DFT-PBEsol predicts that the (10-10) surface plane of Ga9Co2La [P6/mmm, No. 191] (spin polarization neglected) has a work function Φ of 3.55 eV.
In experiments on GaFeMn2 (tetragonal Heusler (D0_22-type), I4/mmm), the saturation moment per atom is 0.1775 μB (5 K, magnetometry). DFT-r2SCAN gives GaFeMn2 [Imm2, No. 44] a largest atom-resolved magnetic moment of 3.33 μB, a magnetization of 0.00 T and an absolute spin polarisation at the Fermi level of 0.00 %.
Experimentally, ZrO2 (monoclinic, P21/c) has a highest zone-centre phonon of 753 cm⁻¹ (powder, Raman spectroscopy). r²SCANh predicts that anatase-type ZrO2 [I41/amd] (remark: without LO-TO splitting) has an ω_max(Γ) of 626 cm^-1.
DFT-r2SCAN gives CaAgSb [Pnma] an ω_max(Γ) without LO-TO splitting of 211 cm^-1.
r²SCAN+rVV10 predicts that ordered Tl3Te1.5S0.5 [C2/m, No. 12] has a net magnetization of 0.00 μB/atom.
DFT-r2SCAN predicts that the (10-10) surface plane of hexagonal SnMn3 [P6_3/mmc, No. 194] has an E_surf of 1.04 J/m².
DFT (LDA) predicts that the (211) surface of Ti6IrGa [Pm-3] has a work function Φ of 4.07 eV.
DFT-r2SCAN predicts that Ga2Fe6B [Fm-3m, No. 225] has a ΔH_f of -0.02 eV per atom.